The (110) surface of HfTiGe2Si2 (F222) (4.4 Å thick layer) was studied in r²SCAN, where its calculated VBM–CBM gap equals 0.00 eV.
Within GGA-PBEsol, a neutral Hf-on-Zr antisite in a sheet of HfZrSe4 (24-atom cell) is found to have an ionization energy of 5.52 eV.
Within SevenNet-l3i5 (machine-learned potential), a neutral missing sulfur atom (V_S) (next to 3 Cd and 1 Mg) in MgCd2ZnS4 (magnesium cadmium zinc sulfide) (Pm) (32-atom simulation cell, with respect to the elemental phases) is found to have a formation energy of 2.35 eV.
Sc2SnGeSb2Te8 (C222) was studied in B3LYP (remark: doubtful: it includes the strain energy of another functional's geometry), where its formation energy referenced to the I-4m2 phases of ScGeSbTe4 and ScSnSbTe4 equals 0.013 meV/atom.
The (111) surface of fcc Pd (9.1 Å thick layer) was studied in GGA-PBEsol, where its average DOS within approximately ±0.2 eV of the Fermi level equals 2.340 states/eV per atom.
Within GGA-PBEsol, a neutral aluminum-on-lanthanum antisite defect (Al_La) in LaYAl2O6 (lanthanum yttrium aluminum oxide) (R32) (40-atom simulation cell, with respect to the elemental phases) is found to have a formation energy of 4.58 eV.
Within GGA-PBE, the (101) surface of MoN (molybdenum nitride) (I4/mmm) (11.0 Å thick layer) is found to have an average DOS within approximately ±0.2 eV of the Fermi level of 0.660 states/eV per atom.
A chlorine atom occupying a selenium lattice site (Cl_Se) (site 5 of 5) in CuBi2LaSe5 (copper bismuth lanthanum selenide) (P3m1) (1/20 substitution) was studied in PBE+D3(BJ), where its unit cell dimension a equals 4.235 Å, its length of lattice vector c equals 15.65 Å, its mean dopant-site bond length (CN = 3) equals 2.873 Å and its change in average atomic volume equals 0.601 %.
The (110) surface of Ta (Im-3m) (11.6 Å film) was studied in GGA-PBE, where its γ_surf equals 2.58 J/m2. When Ta (Im-3m) is measured, the mean surface energy is 2.5 J/m² (solid at melting point).
A neutral aluminum-on-scandium antisite defect (Al_Sc) (site 2 of 2) in ordered Sc0.75Al0.25N (Pmmm) (biaxial ε∥ = +0.75% in (100) ({110} in cubic indices), 32 atoms/cell) was studied in GGA-PBEsol, where its calculated largest energy gap near the Fermi level equals 0.358 eV and its calculated gap between the highest occupied and lowest unoccupied levels equals 0.358 eV.
The (11-20) surface of BaCd2Sb2 (barium cadmium antimonide) (P-3m1) (4.9 Å thick layer) was studied in MACE-MPA-0 (machine-learned potential), where its γ_surf equals 0.41 J/m2.
ordered Mg0.5Cd0.5S (P3m1) was studied in GGA-PBEsol, where its V/N equals 23.7 A^3/atom.
Within SevenNet-l3i5 (machine-learned potential), BaSr3F4Cl4 (I4mm) is found to have a V/N of 21.5 A^3/atom.
The (110) surface of intermetallic KHg2 (Imma) (10.8 Å thick layer) was studied in LDA (remark: doubtful: it includes the strain energy of another functional's geometry), where its γ_surf equals 0.42 J/m2.
Within PBE+D3(BJ), Nb2W2S5Se3 (P3m1) is found to have a unit cell dimension a of 3.269 Å and a length of lattice vector c of 24.56 Å.
Within SevenNet-0+D3(BJ) (machine-learned potential), YScTa2O8 (yttrium scandium tantalum oxide) (P2) is found to have an E_f of -3.30 eV atom⁻¹.
Within RPBE, the (100) surface of AgO4I (I-42m) (13.0 Å thick layer) (remark: doubtful: it includes the strain energy of another functional's geometry) is found to have a γ_surf of -0.14 J/m2.
A (11-20) film of SrCd2Sb2 (about 9 Å thick) was studied in WC, where its E_vac − E_CBM equals 3.28 eV.
ordered NiGe0.5Si0.5 (Pmn2_1) was studied in MACE-MPA-0 (machine-learned potential) (remark: without LO-TO splitting), where its highest optical phonon frequency at Γ equals 355 cm^-1.
Within LDA, Sn2AsI (R-3m) is found to have a calculated VBM–CBM gap of 0.00 eV.
The (110) surface of intermetallic MgLiBi (F-43m) (6.9 Å thick layer) was studied in BLYP, where its ionization energy equals 2.81 eV.
Within GGA-PBE, intermetallic Cu3Sn (P6_3/mmc) is found to have a V/N of 14.6 A^3/atom. In experiments on Cu3Sn (Cmcm), the volume is 14.28 Å³/atom (293 K, diffraction).
Within GGA-PBEsol, the (010) surface of PtNiGeSi (Pmc2_1) (6.0 Å thick layer) (remark: doubtful: it includes the strain energy of another functional's geometry) is found to have a γ_surf of 2.06 J/m2.
LaYGeO5 (Pc) was studied in GGA-PBE, where its E_f equals -2.87 eV atom⁻¹.
Within PET-OMat-S (machine-learned potential), the (101) surface of RhPb2 (I4/mcm) (8.8 Å film) is found to have a γ_surf of 0.53 J/m2.
Al6PSb2As3 (Pm) was studied in mBJ (remark: doubtful), where its electron effective mass equals 0.26 m_0.
The (110) surface of intermetallic AlRhCo2 (Pmmm) (6.3 Å thick layer) was studied in GGA-PBEsol, where its work function equals 4.91 eV.
Within GGA-PBEsol, a neutral native cadmium interstitial (Cd_i) in Mg5ZnCdSe7 (magnesium zinc cadmium selenide) (Imm2) (28-atom simulation cell, with respect to the elemental phases) is found to have a formation energy of 2.22 eV.
ZrRuSi2 (Pmc21) was studied in GGA-PBEsol, where its average DOS within approximately ±0.2 eV of the Fermi level equals 0.472 states/eV per atom.
Within PBE+D3(BJ), ordered GaTe0.5Se0.5 (P-6m2) is found to have an E_f of -0.41 eV atom⁻¹.
Within optB88-vdW, a free-standing 2D crystal of GeSb2Se2Te2 (R3m) (1L) (remark: doubtful) is found to have an ionization energy of 5.04 eV.
The (001) surface of intermetallic CoNiAl2 (P2_1) (13.7 Å thick layer) was studied in GGA-PBEsol, where its γ_surf equals 2.73 J/m2.